WC run on cadmium magnesium telluride CdMgTe₂ (space group #123) finished: atomic volume = 26.9 Å3/atom
DFT-LDA run on Pb₂HgO₂I₂ (space group #12) finished: lowest Γ-point phonon frequency excluding acoustic modes (imaginary reported as negative) = 46.68 cm^-1
r2SCAN-L run on intermetallic BaMgPd₂Ag₂ (space group #164) finished: formation energy from the elements = -0.31 eV per atom
r2SCAN meta-GGA run on intermetallic ZrNbV₄ (space group #216) finished: atomic volume = 15.7 Å3/atom
optB88-vdW run on tricopper silicide (space group #221) (remark: without LO-TO splitting) finished: highest Γ-point phonon frequency = 252 cm^-1
DFT (PBEsol) run on MoSi2 (space group P4/mmm) finished: formation energy from the elements = -0.15 eV per atom; vs expt.: MoSi2 (I4/mmm): formation enthalpy = -131 kJ/mol, or -0.454 eV/atom (298 K, thermochemical tables)
SOGGA run on intermetallic IrPd₃ (space group #139) finished: bulk resistivity × MFP, basal plane = 5.320 10⁻¹⁶ Ω m², ρ_0λ along c = 8.740 10⁻¹⁶ Ω m²
DFT-LDA run on D022 niobium trialuminide, uniaxial strain ε = -1.5% along [100] finished: computed energy gap = 0.00 eV; vs expt.: unstrained NbAl3 (tI8 (Al3Ti type), I4/mmm): band gap = 0 eV (a metal, no gap)
PBE0 run on Sn5SSeTe3 (space group Cm) finished: atomic volume = 30.6 Å3/atom
PET-OMat-S (machine-learned potential) run on PdSnSb (space group F-43m) finished: formation energy from the elements = -0.33 eV per atom
HSE06 hybrid DFT run on strontium calcium oxide SrCaO₄ (space group #13) finished: mean interatomic distance between strontium and its 8 nearest neighbouring atoms = 2.531 Å, mean interatomic distance between calcium and its 8 nearest neighbouring atoms = 2.431 Å
DFT-LDA run on BaMg₂SbBi (space group #156) finished: elastic modulus C13 = 24.26 GPa, elastic modulus C33 = 69.26 GPa, elastic modulus C44 = 29.43 GPa, Voigt-Reuss-Hill Poisson ratio ν_VRH = 0.238, longitudinal wave velocity of the polycrystalline aggregate = 3.708 km/s, transverse elastic wave velocity in the polycrystal = 2.175 km/s
vdW-DF3-opt1 run on GaAl3N4 (space group R3m) finished: atomic volume = 10.8 Å3/atom
HSE06 hybrid DFT run on KRbH₂F₄ (space group #97) finished: atomic volume = 15.0 Å3/atom
HSE03 run on hafnium silicide Hf₃Si₂ (space group #127), -1% isotropic strain within the (110) plane finished: computed energy gap = 0.00 eV
HSE06 hybrid DFT run on intermetallic ZrPd₂Au (space group #139) finished: mean density of states in a window of roughly ±0.2 eV centred on E_F = 0.278 states/eV per atom, average Fermi velocity = 6.970 10⁵ m/s
r2SCAN meta-GGA run on scandium aluminum nitride ScAlN₂ (space group #115), +2% isotropic strain within the (110) plane finished: unit-cell edge length a = 3.248 Å, c-axis length = 4.755 Å, mass density = 3.313 g/cm³, mean NN distance = 1.977 Å, smallest first-neighbour distance of scandium = 2.091 Å, longest Sc–X distance (X = first-shell neighbor) = 2.091 Å
r2SCAN meta-GGA run on Mg3Au4Al (space group P4/mmm) finished: mass density = 10.78 g/cm³, mean NN distance = 2.789 Å, unit-cell edge length a = 3.212 Å, c-axis length = 13.26 Å, mean first-shell distance at the Au site = 2.924 Å
SOGGA run on InGa₃P₂Sb₂ (space group #160), applied [11-20]–[1-100] shear of +1.5% finished: lowest Γ-point phonon frequency excluding acoustic modes (imaginary reported as negative) = 24.75 cm^-1
optB86b-vdW run on strontium thorium fluoride SrThF₆ (space group #225) (remark: doubtful: it includes the strain energy of another functional's geometry) finished: formation energy from the elements = -4.09 eV per atom
r2SCAN+SOC run on Zn4OTe3 (space group P-43m) (remark: doubtful) finished: mean density of states in a window of roughly ±0.2 eV centred on E_F = 0.143 states/eV per atom
r2SCAN+SOC run on GeO2 (space group Ima2), +2% uniaxial strain along [100] finished: computed energy gap = 4.39 eV; vs expt.: unstrained GeO2 (rutile, P42/mnm): band gap = 4.68 eV
HSE06+D3 run on 1T-hafnium diselenide, uniaxial strain ε = -1.6% along [1-100] finished: computed energy gap = 0.96 eV; vs expt.: unstrained HfSe2 (1T octahedral layered, P-3m1): band gap = 1.13 eV
r2SCAN meta-GGA run on intermetallic Mn₂Fe₂PdPt (space group #10), keeping the Mn₂Fe₂PdNi lattice (remark: without LO-TO splitting) finished: highest Γ-point phonon frequency = 321 cm^-1